Computed values

Crystal	Space group	Case	Functional	Remark	Result	measured
SnGe9Si2	P3m1	-	r2SCAN	-	energy of formation 0.06 eV/atom	-
Cu3Au3Ga2	Fmmm	-	HSE06	doubtful: it relaxed to a cell whose proportions differ from the given one's by over 8%	volume 15.0 Å³/atom	-
cubic TaC	-	+1.5% uniaxial strain along [111]	r2SCAN	-	density of states within about 0.2 eV of the Fermi level 0.302 states/eV per atom; mean Fermi velocity 9.872 10⁵ m/s; energy relative to the unstrained cell 3.417 meV/atom; uniaxial stress, positive in tension 6.725 GPa	-
ordered Mg0.75Cd0.25O	Imm2	on the lattice of Mg3ZnO4	RS-DDH	-	calculated band gap 4.67 eV	-
AlN	Fm-3m	-1.2% biaxial strain in the (001) plane	SCAN+rVV10	-	calculated smallest direct gap 6.759 eV	AlN (F-43m): smallest direct gap 5.93 eV (film, spectroscopic ellipsometry)
ZrRuS (zirconium ruthenium sulfide)	F-43m	-	r2SCAN	without LO-TO splitting	top optical phonon 233 cm-1	-
Sr2SnO4 (strontium tin oxide)	Cmce	-3% biaxial strain in the (100) plane, other dimensions held	MACE-MPA-0+D3(BJ) (machine-learned potential)	-	energy relative to the unstrained cell 27.52 meV/atom; mean in-plane stress, positive in tension -10.57 GPa	-
CuAu-I-type MnPd	-	-1.5% uniaxial strain along [110]	HSE06	-	calculated band gap 0.00 eV	-
MnZn2CoSe4 (manganese zinc cobalt selenide)	P-42m	-0.75% uniaxial strain along [001]	HSE06	-	largest spin moment on one atom 4.415 μB; energy relative to the unstrained cell 0.199 meV/atom; uniaxial stress, positive in tension -0.352 GPa	-
V4Rh4Zn3In	I4mm	-	PBEsol	-	volume 13.9 Å³/atom	-
Hf3InN (hafnium indium nitride)	Pm-3m	-	MACE-MPA-0 (machine-learned potential)	-	shear modulus (Hill average) 73.63 GPa; Young's modulus (Hill average) 190.7 GPa; elastic constant C11 253.5 GPa; elastic constant C12 105.5 GPa; elastic constant C44 73.38 GPa; Poisson's ratio (Hill average) 0.295	-
Ca4As2HBr	R-3m	-	rev-vdW-DF2	-	energy of formation -1.25 eV/atom	-
Ca-Sn-Bi compound CaSn2Bi	P4/mmm	-	LAK	doubtful	mean Fermi velocity 7.746 10⁵ m/s	-
Ti-Nb-Al compound TiNb2Al9	Fmmm	-	r2SCAN	-	density of states within about 0.4 eV of the Fermi level 0.266 states/eV per atom	-
GeTiO4	Cmmm	-	HSE06	-	calculated band gap 2.88 eV	-
Co2GaGe (cobalt gallium germanide)	Fm-3m	-	HSE06	without LO-TO splitting	top optical phonon 216 cm-1	-
half-Heusler TiCoSb	-	-	HSE06	-	calculated smallest direct gap 2.402 eV	-
Nb6SnBi	Pm-3	-	r2SCAN	-	lowest optical phonon at the zone centre (negative if imaginary) 85.00 cm⁻¹	-
ordered In0.2Ga0.4Al0.4Sb	I-4m2	-	HSE12s	-	calculated smallest direct gap 1.018 eV	-
Cr3Mo2WB6 (chromium molybdenum tungsten boride)	C2	-	HISS	-	volume 9.1 Å³/atom	-
RbLi2F3 (rubidium lithium fluoride)	I4/mmm	-	PET-MAD-S 1.6+D3(BJ) (machine-learned potential)	without LO-TO splitting	top optical phonon 480 cm-1	-
BaCa2FeO5 (barium calcium iron oxide)	Immm	-	r2SCAN	-	density 4.862 g/cm³; mean distance to the nearest neighbour 2.132 Å; lattice constant a 3.757 Å; lattice constant b 5.798 Å; lattice constant c 11.08 Å; mean distance from Ca to its 7 nearest neighbours 2.415 Å	-
ZrSSe	P6_3mc	-	RPA@r²SCAN	-	energy relative to the P3m1 structure 2.13 meV/atom	-
ordered Al0.875In0.125	Fm-3m	-	PBEsol	-	bulk modulus 73 GPa	-